First-principles data

Crystal	Space group	System	Theory	Calculated band gap E_g [eV]	experiment
Ag-Cu compound AgCu₃	#65	-	DFT-HSE06	0.0	-
hexagonal WSi2	P6222	+0.8% uniaxial strain along [11-20]	DFT-HSE06	0.4	WSi2 (hexagonal, P6222): band gap 0.4 eV (film, resistivity vs temperature)
C2F4	P21/c	-	r²SCAN+D3(BJ)	5.5	-
SrBa3S4	P4/mmm	-	DFT-HSE06	3.2	-
cesium silver rhodium fluoride CsAg₂RhF₆	#148	-	DFT-HSE06	3.9	-
Sr2IrNi2	Immm	-	DFT-PBEsol	0.0	-
Cs₄H₄TeS₃	#8	-	r²SCAN+D3(BJ)	1.5	-
silver copper indium selenide AgCuIn₂Se₄	#82	at 4 gigapascals	DFT-HSE06	1.0	AgCuIn2Se4 (alloy, I-42d): band gap 1.09 eV (film, 300 K, optical transmission)